Simulation summary

According to HSE06, Be2Ga4Sn2SiO14 (P31) has a density of 5.93 g/cm^3 and a formation energy with respect to competing phases of 36 meV/atom.
According to Boltzmann equation in PBEsol, CdSb-type ZnAs (temperature: 300) has an average lattice thermal conductivity at 300 K from the Boltzmann transport equation (PBEsol) of 2.86 W/(m·K), a smallest eigenvalue of κ_lat (PBEsol, phonon BTE, T = 300 K) of 2.45 W/(m·K), a ratio of κph in the most conductive direction to that in the least conductive (300 K, Boltzmann equation, PBEsol) of 1.30, a PBEsol-BTE average phonon linewidth normalized by frequency at 300 K of 4.06 % and a κC/(κP + κC) at T = 300 K (PBEsol phonon BTE) of 7.34 %. When ZnAs (Pbca) is measured, the thermal conductivity is 2 W/(m K) (295 K, total conductivity measured at 2-400 K).
According to r²SCAN, CaAlC (R-3m) has an average volume per atom of 16.8 Å3/atom.
At the anisotropic Eliashberg theory in r2SCAN level, Y4Ni3Zn (Pmm2) shows an anisotropic Eliashberg Tc (r2SCAN, with any spin-orbit correction) of 0.5 K.
According to r2SCAN+rVV10, BaMo2O6 (Fm-3m) has a compression modulus of 220 GPa.
At the an optimally tuned hybrid (PBE-based, with a spin-orbit correction) level, CuHgZnAlTe4 (I-4) shows a calculated Eg,dir − Eg,fund (OT hybrid functional) of 0.00 eV.
At the r²SCAN level, the (010) surface plane of Mg3Ga8Se9S6 (P1) shows a specific surface energy of 0.50 J/m².
At the r²SCAN level, MgTi3N4 (Pm-3m) shows a smallest principal value of ħω_p of 5.59 eV, a ratio of the two largest principal plasma energies (smaller/larger) of 1, a flat-surface solar absorptance of 49 %, a visible light transmittance of a film 10 nm thick of 69 %, a plasmonic FOM (−Re ε/Im ε) at 633 nm of 0.00 and an optical reflectance for 633 nm light of 10 %.
According to r²SCAN, Ga2O3 (R-3) has a density of 6.25 g/cm^3, a formation energy with respect to competing phases of 79 meV/atom and an atomization energy per atom of 4.85 eV per atom. When Ga2O3 (C2/m) is measured, the cohesive energy is 4.94 eV per atom (heats of formation). When Ga2O3 (α, R-3c) is measured, the density is 6.48 g/cm³ (293 K).
According to r2SCAN+rVV10, CdZn2(CN2)3 (F222) has a density of 3.61 g/cm^3, a formation energy with respect to competing phases of 33 meV/atom and an atomization energy per atom of 4.80 eV per atom.
According to r2SCAN+rVV10, LiCu2Si3P3S3 (P31) has a density of 3.16 g/cm^3, a formation energy with respect to competing phases of 39 meV/atom and an atomization energy per atom of 4.22 eV per atom.
According to HSE06, KSnF3 (Pnma) has a calculated Eg (direct) of 5.19 eV.
According to r2SCAN+rVV10, from the optical spectrum, CuMg2Se6 (Pnnm) (wavelength: 555, thickness: 200) has a Drude plasma frequency of 2.01 eV.
According to r2SCAN+rVV10, Li6Cd5SnSb4 (P1) has a compression modulus of 43 GPa.
According to r2SCAN with independent particles and HSE06's gap, at long wavelengths, GeSe (C2/m) has an independent-particle birefringence Δn in the long-wavelength limit of 0.165 and a long-wavelength refractive index (IPA) of 2.96. In the lab, GeSe (Pnma) shows a refractive index of 4.25 (at 589 nm).
At the r²SCAN level, ScNbB4 (P6/mmm) shows a lowest principal value of ρe-ph at 300 K from the r2SCAN functional of 6.90 μΩ·cm, a r2SCAN electrical resistivity anisotropy ratio (max/min) of 1.76, a phonon contribution to the resistivity at 77 K (Ziman formula, r2SCAN meta-GGA) of 0.35 μΩ·cm, a r2SCAN phonon-limited TCR at 300 K of 0.525 % per K, a Drude momentum relaxation time at T = 300 K calculated with r²SCAN of 30.9 fs and an intraband plasma energy at the r2SCAN level of 4.43 eV.
At the r2SCAN+rVV10 level, LiMgIn3As4 (P-4m2) shows an average volume per atom of 25.3 Å3/atom.
At the G₀W₀@r2SCAN, with spin-orbit coupling where it matters, at 300 K level, Ag2HgSiTeS3 (Cm) shows an n-type DOS effective mass md* at the G₀W₀ level of 0.22 m0.
According to r²SCAN, Hf6Tl2O (Fm-3m) has a net magnetization of 0.00 μB/atom.
According to r²SCAN, Sc3Se4 (Cmmm) has a line resistivity at 8 nm linewidth and 300 K (square cross-section, r2SCAN with any spin-orbit coupling correction) of 48.1 μΩ·cm, an electron transport relaxation time τtr at 300 K (Drude model, r2SCAN, incl. any SOC correction) of 14.8 fs, a phonon-limited electrical resistivity at 77 K from the Ziman formula of 3.59 μΩ·cm, a ħω_p (r2SCAN, incl. any SOC correction) of 3.40 eV, a (1/ρ)(dρ/dT) of the phonon-limited resistivity at 300 K in r2SCAN with any SOC correction of 0.373 % per K and a ρ_max/ρ_min over directions (r2SCAN, SOC-corrected where applicable) of 1.12.
At the HSE06 level, Cu2In2Te3S (C2) shows a calculated energy gap of 0.99 eV.
According to r²SCAN, Sr2BeSi2O7 (P-421m) has a net magnetization of 0.00 μB/atom.
At the r²SCAN level, Ni2FeO3 (Immm) shows an average volume per atom of 9.3 Å3/atom.
At the r²SCAN level, BAsO3 (P213) shows a density of 1.98 g/cm^3, a formation energy with respect to competing phases of 14 meV/atom and an atomization energy per atom of 5.41 eV per atom.
According to GGA-PBEsol, TiPt6Sn (P4/mmm) has an average volume per atom of 15.4 Å3/atom.
At the r²SCAN level, LaMg2NbN4 (I-42m) shows a density of 5.01 g/cm^3, a formation energy with respect to competing phases of 35 meV/atom and an atomization energy per atom of 5.40 eV per atom.
According to HSE06 with independent particles, CoOs2P6 (P-1) (wavelength: 248) has an α at 248 nm based on the HSE06 electronic structure of 126.91 per μm and an ion-clamped IPA dielectric constant computed on HSE06 bands of 14.48.
According to r2SCANh, NdWN3 (Pna21) has an average volume per atom of 12.6 Å3/atom.
According to r²SCAN, Zr5AlSi2N (C2/c) (spin-orbit: if heavy) has a line resistivity at 8 nm linewidth and 300 K (square cross-section, r2SCAN with any spin-orbit coupling correction) of 122.4 μΩ·cm.
At the r²SCAN level, ZrPdPt2 (Cmcm) shows an average volume per atom of 16.2 Å3/atom.
At the r²SCAN level, BeGa2GeN4 (I-42m) shows an elastic shear modulus of 129 GPa and a Young's modulus (Y) of 318 GPa.
At the r2SCAN+rVV10, for the best-conducting or the mean polarisation level, Sr3NdGe4O12 (Im-3m) shows a photon energy at which the interband ε2 reaches 1 for the best-conducting or the mean polarization of 6.09 eV and a ħω_p of the lowest plasmon (most conductive polarisation or polarisation average) of 1.69 eV.